First-principles data

compound & symmetry & case & theory & remark & result & experimental value \\
\hline
Se & P3_121 & (0001)-plane biaxial strain: +1.5% & DFT (LDA) & - & calculated E_g^dir 0.403 eV & unstrained Se (P3221): smallest direct gap 1.95 eV (at an unstated temperature) \\
ordered Sn0.4Si0.1Ge0.5 & Imm2 & - & rev-vdW-DF2 & - & DOS within ~0.2 eV of E_F 0.091 states/eV per atom & - \\
Al5InGa2Sb2As6 & Pm & -1% uniaxial strain along [010] & DFT-PBEsol & - & hole effective mass (harmonic mean over directions) 0.282 m_e; strain energy 0.775 meV atom⁻¹; uniaxial stress (tension positive) -0.950 GPa & - \\
PtSSe & C2/m & (010)-plane biaxial strain: +3% & PBE+D3(BJ) & - & longest center-to-vertex distance in the S coordination polyhedron 2.421 angstrom; perpendicular strain ε_⊥ along the (010) normal -1.385 % & - \\
Fe7Ni & Im-3m & - & DFT-PBE & - & net magnetic moment μ 2.26 μB per atom & - \\
NiCu & C2/m & - & DFT (r2SCAN) & - & volume per atom 10.9 Å^3/atom & - \\
Li2MnV3O10 & Pm & - & DFT (r2SCAN) & - & calculated band gap on the k-point mesh, which may exceed the true gap (0 if below 0.1 eV) 0.28 eV & - \\
Ti2IrCu & P4/mmm & - & optB86b-vdW & - & calculated band gap 0.00 eV & - \\
GeSi13 & R3m & - & GFN1-xTB (tight binding) & - & CBM effective mass 0.36 m_e & - \\
MgZn2O3 & Cm & +1.6% axial strain in the [100] direction & DFT-PBE & - & volume per atom 12.4 Å^3/atom & - \\
CrTaO4 & Cmmm & lattice fixed to that of CrVO4 & DFT-PBE & - & DOS within ~0.2 eV of E_F 0.191 states/eV per atom; spin polarization near the Fermi level 70.40 %; largest local magnetic moment (spin contribution) 2.626 μ_B & - \\
BaSrTi2O6 & P4/mmm & at 3 GPa & DFT-PBE & - & ΔV/V -1.734 % & - \\
ScTaO4 & P-4m2 & - & DFT (LDA) & - & lowest ω_opt(Γ) (< 0 if imaginary) -118.9 cm⁻¹ & - \\
Na4RuPtSb4 & C2/m & +2.25% axial strain in the [010] direction & MACE-MPA-0 (machine-learned potential) & - & volume per atom 26.1 Å^3/atom & - \\
CdSiSb2 & P4/mmm & - & DFT-PBEsol & - & lowest ω_opt(Γ) (< 0 if imaginary) 46.68 cm⁻¹ & - \\
MgPbF6 & P4/mmm & at 1.5 GPa & DFT-PBE & - & DOS within ~0.2 eV of E_F 0.323 states/eV per atom & - \\
CsCl-type ZrCu & - & - & DFT (r2SCAN) & - & volume per atom 17.2 Å^3/atom & - \\
t-ZrO2 & - & -1.2% axial strain in the [001] direction & GW (G₀W₀@PBE) & - & calculated E_g^dir 5.493 eV & ZrO2 (tetragonal, P42/nmc): smallest direct gap 5.87 eV (film, nanostructure, 5 nm layers in Al2O3 nanolaminate, Al2O3 absorption subtracted, optical transmission and reflection) \\
Ta5NbRu6 & C2/m & at 2 GPa & DFT (r2SCAN) & - & lattice parameter along the a axis 12.91 angstrom; b lattice parameter 4.303 angstrom; unit cell dimension c 8.041 angstrom; calculated density 14.11 g/cm^3; mean NN distance 2.697 angstrom; shortest Ru nearest-neighbour distance 2.651 angstrom & - \\
HfGeO4 & Pmmm & at 5 GPa & rSCAN & - & CBM effective mass 0.32 m_e & - \\
Cr2Te3 & R-3 & - & PET-OMat-S (machine-learned potential) & - & C44 31.68 GPa; Voigt-Reuss-Hill Poisson ratio ν_VRH 0.188; isotropic aggregate V_P 3.282 km s⁻¹; polycrystalline transverse sound velocity 2.034 km s⁻¹; Debye temperature Θ_D from the average sound velocity 227.3 K & - \\
Hf2ZrTi2S10 & - & sheet, -0.5% uniaxial strain in its plane, at right angles to a shortest lattice vector & SevenNet-l3i5 (machine-learned potential) & - & strain energy 0.187 meV atom⁻¹; uniaxial stress (tension positive) -0.327 N/m & - \\
ordered GaTe0.5Se0.5 & R3m & +2.25% axial strain in the [1-100] direction & PET-OMat-S+D3(BJ) (machine-learned potential) & without LO-TO splitting & maximum zone-center phonon frequency (no LO-TO splitting) 283 cm⁻¹ & - \\
WRuIrCo & Pmmm & +1.5% uniaxial strain along [100], other dimensions held & optB88-vdW & - & lowest ω_opt(Γ) (< 0 if imaginary) 79.00 cm⁻¹ & - \\